Computed values

Q: What does PBEsol give for HfVO₄ (space group No. 119)?
A: The cell volume per atom is 12 Å^3/atom.

Q: What does PBE give for IrMoO5 (space group Amm2) (+0.8% biaxial strain in the (001) plane)?
A: The cell volume per atom is 13 Å^3/atom.

Q: What does PBE give for RuVIr2Si8 (space group P2/m) (at 2.5 GPa)?
A: The cell volume per atom is 15 Å^3/atom.

Q: What does PBEsol give for In3Al2As5 (space group R3m) (-1% biaxial strain in the (0001) plane)?
A: The cell volume per atom is 26 Å^3/atom.

Q: What does PBE give for NdAlSi (space group No. 109) (biaxial ε∥ = -1.5%, (001) plane)?
A: The cell volume per atom is 22 Å^3/atom.

Task: estimate the PET-MAD-S 1.6 (machine-learned potential) result for KNi₂Se₂ (space group No. 139) (biaxial ε∥ = +1%, (001) plane).
Answer: cell volume per atom 20 Å^3/atom
Experimentally, unstrained KNi2Se2 (I4/mmm) has a volume of 20.49 Å³/atom (300 K, diffraction).

Task: estimate the MACE-MPA-0 (machine-learned potential) result for PdIn (space group Pm-3m) (-3% uniaxial strain along [110]).
Answer: cell volume per atom 18 Å^3/atom

Q: What does GFN1-xTB (tight binding) give for GaAlPAs (space group No. 160)?
A: The cell volume per atom is 22 Å^3/atom.